{"compound": "Pt5CoFe", "space_group": "R3m", "method": "SevenNet-l3i5 (machine-learned potential)", "mean atomic volume [Å³/atom]": 14.4}
{"compound": "Cu3AgZn2Si2Te8", "space_group": "C2", "system": "+1% biaxial strain in the (010) plane", "method": "HSE06", "calculated band-gap energy [eV]": 0.99}
{"compound": "Ag2MnMgCs2S4", "space_group": "C222", "method": "SevenNet-0+D3(BJ) (machine-learned potential)", "remark": "without LO-TO splitting", "highest phonon wavenumber at q = 0 (without LO–TO splitting) [cm^-1]": 309}
{"compound": "SnCdZn2Ca2Ba", "space_group": "R3m", "method": "PBEsol", "remark": "without LO-TO splitting", "highest phonon wavenumber at q = 0 (without LO–TO splitting) [cm^-1]": 195}
{"compound": "FeIr4Al3", "space_group": "P4/mmm", "method": "MACE-MPA-0 (machine-learned potential)", "mean atomic volume [Å³/atom]": 13.7}
{"compound": "Pd6Fe5Ge", "space_group": "Immm", "method": "PBEsol", "mean atomic volume [Å³/atom]": 13.4}
{"compound": "Ta4ReSe10", "space_group": "Cm", "method": "BEEF-vdW", "formation enthalpy [eV atom⁻¹]": -0.70}
{"compound": "MnIr", "space_group": "P4/mmm", "method": "rMS-RPBEl", "density of states N(E) averaged over approximately E_F ± 0.4 eV [states/eV per atom]": 0.981, "largest atomic spin magnetic moment [μ_B]": 2.735}
{"compound": "RhSr2CdO5", "space_group": "Immm", "system": "(001)-plane biaxial strain: -2.25%", "method": "HSE06", "calculated band-gap energy [eV]": 0.00}
{"compound": "ordered Ti2Zn0.5Cd0.5", "space_group": "Pmmn", "method": "r2SCAN", "lowest optical phonon frequency at Γ (imaginary shown as negative) [cm^-1]": 75.65}
{"compound": "VPt4Si5", "space_group": "P3m1", "system": "+2.4% biaxial strain in the (0001) plane", "method": "r2SCAN", "(0001) out-of-plane strain [%]": -1.426}
{"compound": "SnZrMo2S8", "space_group": "P2/m", "method": "rev-vdW-DF2", "density of states N(E) averaged over approximately E_F ± 0.4 eV [states/eV per atom]": 0.477}
{"compound": "Sn2Si5C6Ge", "space_group": "R3m", "system": "at a pressure of 5 GPa", "method": "r2SCAN", "density of states N(E) averaged over approximately E_F ± 0.4 eV [states/eV per atom]": 0.090}
{"compound": "ordered NbSe0.75S1.25", "space_group": "Cm", "system": "Cm atomic arrangement with 50% mixed pairs", "method": "HISS", "calculated band-gap energy [eV]": 0.00}
{"compound": "Zr2SnC", "space_group": "P63/mmc", "system": "on the lattice of Zr2GeC", "method": "HSE06", "remark": "doubtful", "density of states N(E) averaged over approximately E_F ± 0.2 eV [states/eV per atom]": 0.245, "Hill-averaged shear modulus G_H [GPa]": 116.7, "ν (Hill average)": 0.264, "isotropic aggregate V_P [km/s]": 6.770, "transverse acoustic velocity v_T in polycrystalline form [km/s]": 3.834, "Debye temperature from elastic constants [K]": 499.9}
{"compound": "Bi2GeO5", "space_group": "Cmc21", "system": "+3% biaxial strain in the (001) plane", "lab value": "Bi2GeO5 (Cmc21): a = 15.667, b = 5.493, c = 5.376 Å (diffraction, on the paper's own axes)", "method": "r2SCAN", "lattice parameter along the a axis [Å]": 16.20, "cell length b [Å]": 5.687, "c lattice constant [Å]": 5.345, "volumetric mass density [g/cm^3]": 7.694, "average distance from each atom to its closest neighbor [Å]": 1.964, "shortest Ge–neighbor distance in the first coordination shell [Å]": 1.748}
{"compound": "RuNbLiSi", "space_group": "F-43m", "method": "SG4", "ε_s": 41.2}
{"compound": "V2Mg3O8", "space_group": "R-3m", "method": "PBEsol", "formation enthalpy [eV atom⁻¹]": -2.53}
{"compound": "rock-salt CaO", "system": "(110)-plane biaxial strain: -3.6%", "lab value": "unstrained CaO (NaCl type, Fm-3m): smallest direct gap = 6.88 eV (single crystal, 2 K, direct gap at X point)", "method": "HSE12", "calculated lowest direct bandgap [eV]": 6.042, "m_h* (harmonic average over directions) [m_e]": 0.850, "strain energy [meV/atom]": 30.17, "average in-plane stress (σ_xx + σ_yy)/2 (tensile > 0) [GPa]": -10.24}
{"compound": "Pb7SnS6Se2", "space_group": "P2/m", "system": "+3% biaxial strain in the (100) plane, other dimensions held", "method": "HSE06", "average distance from each atom to its closest neighbor [Å]": 2.996, "shortest Pb–neighbor distance in the first coordination shell [Å]": 2.957, "distance from lead to the furthest atom in its first coordination sphere [Å]": 3.127}
{"compound": "Au3Ge", "space_group": "I4/mmm", "method": "rMS-RPBEl", "mean atomic volume [Å³/atom]": 17.3}
{"compound": "anti-Ruddlesden–Popper Ca4As2O", "space_group": "I4/mmm", "system": "(100)-plane biaxial strain: -1.5%", "method": "PBEsol", "electron effective mass [m_e]": 0.25}
{"compound": "KBaAs", "space_group": "F-43m", "system": "on the lattice of KBaSb", "method": "HSE06", "average distance from each atom to its closest neighbor [Å]": 3.569, "⟨d⟩ from the As site to its 8 NNs [Å]": 3.569}
{"compound": "YCuTe2", "space_group": "P-3m1", "method": "AM05+U", "mean atomic volume [Å³/atom]": 25.0}